DFT results

compound; symmetry; system; method; remark; result; experiment
dry ice (CO2); -; -; HLE17; doubtful; hole conductivity effective mass (directional harmonic mean) 6.976 m₀; -
orthorhombic AgCNS; #58; under biaxial strain of +1% in the (001) plane; PBEsol; -; cell volume per atom 19.8 Å3/atom; unstrained AgCNS (Pnnm): volume 20.16 Å³/atom (diffraction)
intermetallic Sc4Pd3Au; #6; -; MACE-MPA-0 (machine-learned potential); -; "polycrystalline shear modulus in the Voigt-Reuss-Hill approximation 26.87 GPa; polycrystalline Young's modulus (Hill) 73.07 GPa; ν_VRH 0.359; longitudinal sound velocity vl (polycrystalline) 4.067 km/s; transverse wave speed cT in a polycrystalline solid 1.905 km/s; θD^el 237.2 K"; -
intermetallic Fe2PtCo2Ni2; #12; -; PBEsol; -; net magnetic moment μ 1.47 Bohr magnetons per atom; -